{"formula": "Ni7Sn8", "sg": "P2/m", "case": "neutral Sn interstitial, 30-atom cell", "xc": "r²SCAN+rVV10", "average DOS within approximately ±0.4 eV of the Fermi level [states/eV per atom]": 0.347}
{"formula": "Tl2PdBr2Cl4", "sg": "I4/mmm, No. 139", "xc": "DFT-r2SCAN", "volume [Å3/atom]": 27.6}
{"formula": "InPtCoHf", "sg": "R3m, No. 160", "xc": "DFT-PBEsol", "cell length a [Å]": 4.514, "lattice constant c [Å]": 11.06}
{"formula": "Cd4HgTe5", "sg": "Cm", "xc": "DFT-HSE06", "volume [Å3/atom]": 35.3}
{"formula": "Hf6In2N", "sg": "P-3m1", "xc": "DFT-r2SCAN", "volume [Å3/atom]": 19.4}
{"formula": "(001)-oriented Sr2O5I surface", "sg": "C2, No. 5", "case": "film thickness 11.3 Å", "xc": "DFT-r2SCAN", "mean nearest-neighbour distance [Å]": 2.047, "film thickness measured between the outermost atomic centers [Å]": 9.145, "minimum atomic pair distance r_min [Å]": 1.839}
{"formula": "PdVS2", "sg": "P-6m2, No. 187", "xc": "DFT-HSE06", "average DOS within approximately ±0.4 eV of the Fermi level [states/eV per atom]": 0.389}
{"formula": "Zr2Rh3Ni3", "sg": "Pmmm", "xc": "DFT-PBEsol", "volume [Å3/atom]": 13.8}
{"formula": "Mo3Nb3Si2", "sg": "R32, No. 155", "xc": "r²SCAN+D3(BJ)", "volume [Å3/atom]": 15.3}
{"formula": "Ti3Ca2O8", "sg": "C2/m, No. 12", "case": "scandium at the calcium position, sublattice concentration 1/8", "xc": "r²SCAN0", "remark": "doubtful", "net μ_spin per cell [μB]": 0.000, "largest on-site spin moment [μB]": 0.000}
{"formula": "PtCu2Al", "sg": "C2/m", "xc": "PET-OMat-S (machine-learned potential)", "lowest ω_opt(Γ) (< 0 if imaginary) [1/cm]": 43.02}
{"formula": "LaCu2F6", "sg": "C2/m", "case": "(010) surface, 8.1 Å film", "xc": "DFT-HSE06", "largest on-site spin moment [μB]": 0.754}
{"formula": "MnPtCuAl", "sg": "F-43m", "case": "(110) surface, 8.5 Å film", "xc": "DFT-r2SCAN", "average DOS within approximately ±0.2 eV of the Fermi level [states/eV per atom]": 0.413, "spin polarization around the Fermi energy [%]": -5.55, "largest on-site spin moment [μB]": 4.304}
{"formula": "RuMnSe2", "sg": "P-4m2, No. 115", "xc": "PBEsol+DMFT", "largest long-lived d-shell local moment in the paramagnetic state [μB]": 2.870, "largest instantaneous d-shell magnetic moment [μB]": 3.263}
{"formula": "(100)-oriented Ag2Pd5Sc surface", "sg": "I4/mmm, No. 139", "case": "film thickness 4.0 Å", "xc": "DFT-HSE06", "workfunction [eV]": 4.41}
{"formula": "PtCaSi", "sg": "P2_13, No. 198", "xc": "r²SCAN+SOC", "remark": "doubtful: it includes the strain energy of another functional's geometry", "formation energy from the elements [eV atom⁻¹]": -1.06}
{"formula": "(11-20)-oriented SnSi8C surface", "sg": "R3m, No. 160", "case": "film thickness 3.8 Å", "xc": "DFT-HSE06", "calculated E_gap [eV]": 1.17}
{"formula": "WMoSeTe3", "case": "S substituting for Te (site 1 of 3) in a sheet, 1 in 18", "xc": "revTPSS", "remark": "doubtful", "E_vac − E_CBM [eV]": 3.97}
{"formula": "(110)-oriented ZnLa8 surface", "sg": "I4/mmm, No. 139", "case": "film thickness 22.6 Å", "xc": "HSEsol", "calculated E_gap [eV]": 0.00}
{"formula": "SrAg2Zn", "sg": "R3m", "case": "(11-20) surface, 6.8 Å film", "xc": "MS-B86bl", "remark": "doubtful: the cells may differ in a second way, such as a distortion that only some of them made, so their differences needn't come from the stated change", "average DOS within approximately ±0.2 eV of the Fermi level [states/eV per atom]": 0.498}
{"formula": "rock salt tantalum carbide", "sg": "Fm-3m, No. 225", "xc": "DFT-PBEsol", "volume [Å3/atom]": 11.0, "measured": "volume 11.04 Å³/atom (diffraction)"}
{"formula": "CrV2Ti", "sg": "P4/mmm, No. 123", "xc": "r²SCAN+rVV10", "volume [Å3/atom]": 13.6}
{"formula": "Ti3GeN", "sg": "Cmcm, No. 63", "case": "neutral carbon interstitial, supercell size: 30 atoms, reference: pure elements", "xc": "DFT-PBEsol", "defect formation energy [eV]": 1.76}
{"formula": "(11-20)-oriented YLaS2 surface", "sg": "R-3m, No. 166", "case": "film thickness 7.9 Å", "xc": "DFT-r2SCAN", "surface energy γ [J/m2]": 1.14}